Calculated properties

Task: estimate the TPSS result for hexagonal ScTlS2 (P63/mmc).
Answer: volume per atom 23.1 Å3/atom

Q: What does PBEsol give for TaZr2CGe2 (P3m1)?
A: The volume per atom is 18.9 Å3/atom.

Task: estimate the PBEsol result for trigonal TaCrAlC (P-3m1) (at a pressure of 15 GPa).
Answer: volume per atom 11.8 Å3/atom

Task: estimate the r2SCAN+rVV10 result for rhombohedral ordered Sn0.5Ge0.5S0.5Te0.5 (R3m).
Answer: volume per atom 26.1 Å3/atom

Task: estimate the GFN1-xTB (tight binding) result for monoclinic ordered AlP0.875As0.125 (Cm).
Answer: volume per atom 22.8 Å3/atom

Q: What does PBEsol give for hexagonal TaW2N3 (P-6m2) (-1% [0001] uniaxial strain)?
A: The volume per atom is 10.2 Å3/atom.

Q: What does PET-MAD-S 1.6 (machine-learned potential) give for orthorhombic ordered InP0.4As0.4Sb0.2 (Imm2)?
A: The volume per atom is 28.5 Å3/atom.

Q: What does PET-OMat-S (machine-learned potential) give for monoclinic hafnium(IV) silicate (C2) (at a pressure of 4 GPa)?
A: The volume per atom is 14.2 Å3/atom.
When HfSiO4 (I41/amd) at ambient pressure is measured, the volume is 10.73 Å³/atom (diffraction).

Q: What does PBEsol give for cubic Li2Eu (Fd-3m)?
A: The volume per atom is 26.6 Å3/atom.

Q: What does MACE-MPA-0 (machine-learned potential) give for NaLiMn2S4 (Pm)?
A: The volume per atom is 21.9 Å3/atom.

Task: estimate the CHGNet 0.3.0 (machine-learned potential) result for cubic HfPb (Pm-3m).
Answer: volume per atom 23.5 Å3/atom

Q: What does PBEsol give for orthorhombic ordered Cd0.5Zn0.5Ge2O5 (Amm2) (biaxially strained by -0.8% in the (001) plane)?
A: The volume per atom is 11.2 Å3/atom.

Task: estimate the PBE result for Li4Mg2PbSn (R-3m).
Answer: volume per atom 19.2 Å3/atom

Q: What does SevenNet-l3i5 (machine-learned potential) give for orthorhombic VTa2Si6 (Fmmm)?
A: The volume per atom is 14.1 Å3/atom.

Task: estimate the rVV10 result for hexagonal GeSb4Te7 (P-3m1) (-0.8% biaxial strain in the (0001) plane).
Answer: volume per atom 32.9 Å3/atom

Q: What does PBE give for rock-salt CaS (Fm-3m) (-1.5% biaxial strain in the (001) plane)?
A: The volume per atom is 22.7 Å3/atom.
In the lab, unstrained CaS (Fm-3m) shows a volume of 23.03 Å³/atom (diffraction).